Crystal & Space group & Case & measured & Functional & Remark & Result \\
\hline
Rb$_{4}$ClBr$_{3}$ & Pm$\bar{3}$m & - & - & DD-r2SCANH & - & calculated bandgap 7.72 eV \\
Hg$_{3}$Cd$_{5}$S$_{5}$Se$_{3}$ & P3m1 & - & - & r2SCAN & without LO-TO splitting & top zone-centre optical mode 287 cm-1 \\
HfTi4S4Se6 & P3m1 & -1.2% uniaxial strain along [1-100] & - & r2SCAN+rVV10 & - & density of states N(E) averaged over approximately E$_{F}$ ± 0.4 eV 0.283 states/eV per atom \\
rhenium boride ReB$_{2}$ & R$\bar{3}$m & biaxial ε$_{∥}$ = -0.8%, (10$\bar{1}$0) plane & - & BEEF-vdW & - & calculated bandgap 0.00 eV \\
calcium aluminum tin oxide CaAl$_{2}$SnO$_{6}$ & R3 & - & - & HLE16 & doubtful & hole effective mass (harmonic mean over directions) 3.311 m_0 \\
zinc blende ZnSe & F$\bar{4}$3m & uniaxial strain ∥ [001]: +3% & unstrained ZnSe (F-43m): band gap = 2.7 eV (bulk) & r2SCAN+D3(BJ)-ATM & - & calculated smallest direct gap 1.825 eV \\
titanium gallium nitride Ti$_{2}$GaN & R$\bar{3}$m & - & - & PET-OMat-S (machine-learned potential) & - & formation energy from the elements -1.20 eV per atom \\
cesium potassium beryllium bromide CsKBe$_{2}$Br$_{6}$ & Cm & - & - & r2SCAN & - & mean atomic volume 32.4 Å³ per atom \\
BaSr2CaSe4 & P2/m & -1% uniaxial strain along [100] & - & DD-RSH-CAM & - & calculated bandgap 3.57 eV \\
zirconium titanium nitride ZrTiN$_{2}$ & Pmmn & - & - & PET-OMAD-S (machine-learned potential) & - & polycrystalline shear modulus in the Voigt-Reuss-Hill approximation 136.4 GPa; E$_{VRH}$ 345.7 GPa; Hill-averaged Poisson ratio 0.267; longitudinal wave speed c$_{L}$ in a polycrystal 8.093 km s⁻¹; v$_{t}$ (polycrystal) 4.562 km s⁻¹; Θ$_{D}$ (elastic) 688.2 K \\
gallium selenide GaSe & C2/m & - & GaSe (P-6m2): band gap = 2.03 eV (300 K, quoted from Bube 1960) & HSE06+D3(BJ) & - & calculated bandgap 1.51 eV \\
Cs$_{2}$SnI$_{3}$Br & I4mm & - & - & PBEsol & doubtful: two programs disagree under PBEsol & mean high-frequency relative permittivity 5.894; direction-averaged n(0) 2.428 \\